DFT results

| compound | space group | system | functional | result | measured |
|---|---|---|---|---|---|
| ordered Ga0.75Al0.25As | P3m1 | under uniaxial strain of +2.4% in the [0001] direction | GFN1-xTB (tight binding) | energy relative to the unstrained cell 4.349 meV/atom; uniaxial stress, positive in tension 2.445 GPa | - |
| ZrSnTe4 | P3m1 | - | PBE+D3(BJ) | volume 30 Å³ per atom | - |
| rocksalt PbSe | - | - | RPBE | volume 31 Å³ per atom | volume = 28.45 Å³/atom (120 K, diffraction) |
| K4AgCl5 | Immm | - | PBE | density 2.445 g/cm³; mean distance to the nearest neighbour 3.029 Å; lattice constant a 4.357 Å; lattice constant b 6.294 Å; lattice constant c 21.87 Å; mean distance from the K site to its 6 nearest neighbours 3.152 Å | - |